First-principles data

Task: estimate the PBEsol result for a MnFeCo(100) slab (Fmm2) (film 5.5 angstroms in thickness) (remark: doubtful).
Answer: magnetic moment per atom 2.13 μB per atom

Q: What does HSE06 give for InGa4P2Sb3 (Imm2) (remark: doubtful: it includes the strain energy of another functional's geometry)?
A: The mixing energy relative to In5P2Sb3 and Ga5P2Sb3 in the Imm2 structure is 14.24 meV per atom.

Task: estimate the r²SCAN result for an InN(10-10) slab (film 12.4 angstroms in thickness).
Answer: electron affinity (EA) 4.94 eV
When InN (P63mc) is measured, the electron affinity is 5.8 eV.

Q: What does r²SCAN+rVV10 give for Pd3Cu3In2 (Pmm2)?
A: The density of states within about 0.4 eV of the Fermi energy is 0.316 states/eV per atom.

Task: estimate the PBEsol result for a CdHgTe2(110) slab (Pmc2_1) (film 8.0 angstroms in thickness).
Answer: IP 5.10 eV

Q: What does PBE give for a BaHgO2(11-20) slab (R-3m) (film 4.2 angstroms in thickness)?
A: The mean NN distance is 2.119 Å, the slab thickness d between the centres of the outermost atoms is 1.947 Å and the shortest interatomic distance is 1.981 Å.

Q: What does PBE give for a Zr2Zn(100) slab (I4/mmm) (film 4.9 angstroms in thickness)?
A: The mean NN distance is 2.934 Å, the slab thickness d between the centres of the outermost atoms is 3.500 Å and the shortest interatomic distance is 2.932 Å.

Q: What does PBEsol give for AlBN2 (Cm)?
A: The cell volume per atom is 8.6 Å3/atom.

Q: What does PET-OMAD-S (machine-learned potential) give for SnSi4C2Ge3 (Cm)?
A: The cell volume per atom is 17.3 Å3/atom.

Q: What does PBE give for an InGaNAs(11-20) slab (R3m) (film 5.7 angstroms in thickness)?
A: The electron affinity (EA) is 4.69 eV.

Q: What does WC give for a neutral gallium antisite on the antimony site (site 1 of 2) in Ga4PAsSb2 (P1) (32-atom supercell)?
A: The density of states within about 0.4 eV of the Fermi energy is 0.152 states/eV per atom.

Task: estimate the PBE result for the neutral silicon vacancy (site 2 of 2) in Ge2Si (P3m1) (Ge-rich environment, 24 atoms per supercell).
Answer: energy of formation 2.23 eV

Task: estimate the PBE result for YInGe2O7 (C2).
Answer: crystallographic density Dx 5.011 g/cm3, mean NN distance 1.851 Å, unit-cell edge length a 6.926 Å, unit-cell edge length b 9.073 Å, c-axis length 4.964 Å and lattice parameter β (conventional cell) 101.6 degrees

Task: estimate the vdW-DF-cx result for a 2D sheet of 3R-WS2 (R3m) (2 monolayers) (remark: doubtful).
Answer: IP 5.42 eV
When WS2 (R3m) is measured, the ionisation energy is 5.74 eV (film, 1 layer).

Q: What does PBE+D3(BJ) give for substitutional arsenic on the carbon site (site 1 of 4) in SnSi3C4 (P3m1) ((0001) biaxial strain ε∥ = -1.5% (ordered-cell indexing), 1 of 16 sublattice sites)?
A: The calculated energy gap between occupied and unoccupied states is 0.000 eV.

Q: What does SevenNet-l3i5 (machine-learned potential) give for the neutral vacancy in Ag (27-atom supercell, referenced to the pure elements)?
A: The energy of formation is 0.77 eV.
In the lab, Ag (fcc, Fm-3m) shows a vacancy formation energy of 1.11 eV.

Task: estimate the PBE+D3(BJ) result for substitutional tungsten on the tantalum site in TaMoSe4 (P-6m2) (1 in every 4 substituted).
Answer: unit-cell edge length a 3.334 Å, c-axis length 12.63 Å, average distance from the dopant site to its 6 nearest neighbors 2.545 Å and atomic volume change ΔΩ/Ω0 -1.216 %

Q: What does PBE give for the (100) surface of LiBeP (P4/nmm) (9.0 Å film)?
A: The IP is 4.44 eV.

Q: What does revPBE give for the neutral gold vacancy in delta-AuSn (P6_3/mmc) (32-atom supercell) (remark: doubtful)?
A: The density of states within about 0.4 eV of the Fermi energy is 0.379 states/eV per atom.

Task: estimate the PBE result for substitutional vanadium on the titanium site in HfTiSi2 (Pmc2_1) (1 in every 8 substituted).
Answer: density of states within about 0.4 eV of the Fermi energy 0.393 states/eV per atom

Q: What does PBE+D3(BJ) give for TiSnS4 (P2/m)?
A: The average spacing between neighboring layers is 5.581 Å.

Q: What does PET-OMat-S (machine-learned potential) give for a Fe2SeTe(11-20) slab (P-6m2) (film 3.9 angstroms in thickness)?
A: The surface formation energy is 0.08 J/m².

Q: What does PBEsol give for Ag2CuAl2 (Immm)?
A: The density of states within about 0.2 eV of the Fermi energy is 0.285 states/eV per atom.

Task: estimate the PBEsol result for the neutral nitrogen vacancy (site 1 of 3) in Ga2NP (P3m1) (36-atom supercell) (remark: doubtful).
Answer: net μ_spin per cell 0.165 μB and maximum site-projected spin moment 0.015 μB